* LiRh3 (Imm2): GGA-PBE DOS near E_F (about ±0.2 eV) 0.908 states/eV per atom, average v_F 4.009 10⁵ m/s
* Hf₂WTaO₈ (Cmmm), biaxially strained by -3% in the (001) plane, cell otherwise fixed: DFT-LDA (remark: doubtful) total energy per atom referenced to zero strain 41.37 meV atom⁻¹
* AgAl (Pm): r2SCAN meta-GGA shortest Ag–X distance (X in the first shell) 2.719 Å, longest Ag–neighbour distance in the first coordination sphere 2.945 Å
* Hf2VRu3Si3 (Amm2): optB88-vdW DOS near E_F (about ±0.2 eV) 0.626 states/eV per atom, spin polarisation in the vicinity of the Fermi level 10.93 %, largest local magnetic moment (spin contribution) 0.760 μ_B
* HgZn3S4 (Pm), +3% biaxial strain in the (010) plane: Stillinger-Weber (force field) lowest optical-branch frequency at the BZ center (negative for an imaginary mode) 65.52 cm⁻¹
* Ag₅CuSn₆ (P3̄m1), -1% isotropic strain within the (0001) plane: vdW-DF-cx (remark: doubtful) total energy per atom referenced to zero strain 1.789 meV atom⁻¹
* Sr₂TiVO₆ (P4/mmm): r2SCAN meta-GGA magnetic moment 0.1 μB/atom
* ZrTi3Si4 (Cmc21), +1.5% biaxial strain in the (100) plane: GGA-PBE DOS near E_F (about ±0.4 eV) 0.425 states/eV per atom, total energy per atom referenced to zero strain 5.592 meV atom⁻¹, average in-plane stress (tensile positive) 3.699 GPa
* Mn₂ZnS₃ (Immm), +4.5% uniaxial strain parallel to [001]: GGA-PBEsol (remark: not the ground state) a-axis lattice constant 3.468 Å, b-axis length 4.930 Å, c lattice constant 11.15 Å, mass density 4.728 g/cm³, average nearest-neighbor distance ⟨d_NN⟩ 2.465 Å, shortest S–X distance (X in the first shell) 2.465 Å
* ordered W₀.₅Mo₀.₅O₃ (P4mm): GGA-PBE computed bandgap energy 0.2 eV
* wurtzite CdTe: GGA-PBEsol volume per atom 34 Å³ per atom; vs observed: CdTe (F-43m): volume 34.01 Å³/atom (diffraction)
* Sc₃Al₂InN₆ (Pmm2): r2SCAN meta-GGA a-axis lattice constant 3.089 Å, b-axis length 4.468 Å, c lattice constant 9.282 Å, mass density 5.026 g/cm³, average nearest-neighbor distance ⟨d_NN⟩ 2.131 Å
* BaSrInTaO₆ (F4̄3m): GGA-PBE volume per atom 14 Å³ per atom
* BAs, sheet: r2SCAN meta-GGA (remark: without LO-TO splitting) highest Γ-point phonon frequency 836 cm⁻¹
* gray antimony (Sb): r2SCAN meta-GGA DOS near E_F (about ±0.2 eV) 0.053 states/eV per atom
* Cd₇S₅Se₂ (I4̄m2), strained +1.12% in shear between [001] and [110]: GGA-PBEsol electron effective mass m* 0.09 m0